Calculated properties

Task: estimate the r2SCAN+rVV10 result for thallium metavanadate (TlVO₃) (Pbcm).
Answer: mean atomic volume 16 A^3/atom

Task: estimate the DFT (r2SCAN) result for CsNa₂PO₄ (Cmcm).
Answer: net magnetic moment μ 0.0 Bohr magnetons per atom

Q: What does r2SCAN+rVV10 give for the (112) surface of Li2PbZnO4 (I-4) (remark: may be polar)?
A: The specific surface energy is 1.5 J m⁻².

Q: What does DFT (r2SCAN) give for LiMg₂In (Fm3̄m)?
A: The calculated density is 3.44 g/cc, the energy above the lowest-energy combination of other phases is 8 meV atom⁻¹, the crystal binding energy relative to isolated atoms is 2.06 eV/atom and the D(EF) is 0.25 per eV per atom.

Q: What does r2SCAN+rVV10 give for Na2CoIrS4 (C2/m)?
A: The calculated density is 5.23 g/cc, the energy above the lowest-energy combination of other phases is 6 meV atom⁻¹ and the crystal binding energy relative to isolated atoms is 4.24 eV/atom.

Task: estimate the DFT (r2SCAN) result for Pt4Al4H (R3) (no spin).
Answer: calculated band gap Eg 0.0 eV

Q: What does PBE-D4 give for Zr in siliceous CHA zeolite containing 2 Ge?
A: The H₂O binding energy is 78.7 kJ/mol, the CH₃CN binding energy is 105 kJ/mol, the calculated density is 1.80 g/cc and the maximum free sphere diameter Df is 3.6 angstrom.

Task: estimate the DFT (r2SCAN) result for NaBa₂VO₅ (Pnma).
Answer: calculated band gap Eg 2.7 eV

Q: What does r2SCAN+rVV10 give for TlPbOF (P4/nmm)?
A: The net magnetic moment μ is 0.0 Bohr magnetons per atom.

Experiment gives Ni2Si (Pnma) a work function of 4.9 eV.
Q: What does DFT (r2SCAN) give for orthorhombic dinickel silicide(012) (no spin)?
A: The work function is 5.0 eV.

Task: estimate the DFT (r2SCAN) result for La2O2Se (P-3m1).
Answer: ΔHf -3.4 eV/atom

Task: estimate the DFT (r2SCAN) result for Pb2BiF7 (I4).
Answer: mean atomic volume 15 A^3/atom

Q: What does a hydrogen-like model (on r2SCAN's band mass) give for interstitial H in HgAl2S4 (Fd-3m)?
A: The donor level of interstitial hydrogen below the conduction-band minimum is 0.01 eV and the ionisation energy of the defect's deepest level with respect to the closer band edge is 0.01 eV.

Task: estimate the r2SCAN+rVV10 result for CsBaGaTe₃ (Cmcm).
Answer: mean atomic volume 42 A^3/atom

Experiment gives Cs2S (Pnma) a volume of 39.93 Å³/atom (diffraction).
Q: What does HSE06+D3 give for caesium sulfide (Cs₂S) (P3̄m1)?
A: The mean atomic volume is 42 A^3/atom.

Measurements on PbV2O6 (Pnma) find a density of 5.88 g/cm³.
Task: estimate the r2SCAN+rVV10 result for lead metavanadate (PbV₂O₆) (C2/m).
Answer: calculated density 5.45 g/cc, energy above the lowest-energy combination of other phases 12 meV atom⁻¹ and crystal binding energy relative to isolated atoms 5.67 eV/atom

Task: estimate the an optimally tuned hybrid (PBE-based, with a spin-orbit correction) result for Ba3Sb2O3 (P63mc).
Answer: calculated Eg,dir − Eg,fund (OT hybrid functional) 0.15 eV

Q: What does DFT (r2SCAN) give for cesium hexafluoroplatinate(IV) (Cs₂PtF₆) (Fm3̄m)?
A: The ΔHf is -2.4 eV/atom.

Q: What does DFT (r2SCAN) give for LuAP perovskite?
A: The calculated band gap Eg is 6.8 eV.

Q: What does r2SCAN+rVV10 give for CaAuAs (P6₃/mmc)?
A: The mean atomic volume is 22 A^3/atom.

Task: estimate the PBEsol result for HfO2: monoclinic HfO2 with 1 Al added, and 1 Hf and 2 O removed, in charge state +1, structure 2ce5d0.
Answer: energy relative to the starting structure 0.11 eV

Q: What does DFT (r2SCAN) give for KLa₂H₂S₂(101̄7) (R3̄m)?
A: The specific surface energy is 0.6 J m⁻².

Task: estimate the DFT (r2SCAN) result for CsPt₂Ge₂(001) (I4/mmm) (another cut).
Answer: specific surface energy 0.5 J m⁻²

Task: estimate the r2SCAN+rVV10 result for WSI(100) (F4̄3m).
Answer: semilocal ionization energy 4.89 eV and electron affinity at the semilocal level 3.33 eV

Q: What does r2SCAN give for Ga-doped GeO₂ (10^15 cm⁻³) grown at 1100 °C with an anion share of 1?
A: The Fermi energy εF at a temperature of 300 K is 0.275 eV and the log₁₀ solid solubility (cm⁻³) is 20.53.

Q: What does PBEsol give for ZrO2: monoclinic ZrO2 with 2 Cl and 1 F added, and 2 O removed, in charge state +1, structure d01b66?
A: The energy relative to the starting structure is -1.60 eV.

Task: estimate the HSE06 with PBEsol spin-orbit and vibrational shifts result for Li-doped Cu₂O (10^16.1 cm⁻³) grown at 890 °C with an anion share of 1.
Answer: acceptor transition level relative to the VBM 0.145 eV

Q: What does the study of doping limits (r2SCAN+rVV10, against HSE06's band edges) give for Ba2ZnP2 (Ibam)?
A: The Fermi-level limit for hole doping, measured upward from the top of the valence band is -0.23 eV and the depth of the n-type pinning level below the bottom of the conduction band is 0.04 eV.

Task: estimate the r2SCAN+rVV10 result for Ca₃IrC (Immm).
Answer: mean atomic volume 29 A^3/atom

Task: estimate the DFT (r2SCAN) result for Si: silicon with 2 Cu and 1 H added, and 1 Si removed, in charge state +1, structure 18c901.
Answer: energy relative to the starting structure -1.61 eV

Q: What does DFT (r2SCAN) give for lithium aluminum nitride (Li₃AlN₂) (Ia3̄)?
A: The net magnetic moment μ is 0.0 Bohr magnetons per atom.

Q: What does DFT (r2SCAN) give for K₂CdP₂O₇ (P4̄2₁m)?
A: The net magnetic moment μ is 0.0 Bohr magnetons per atom.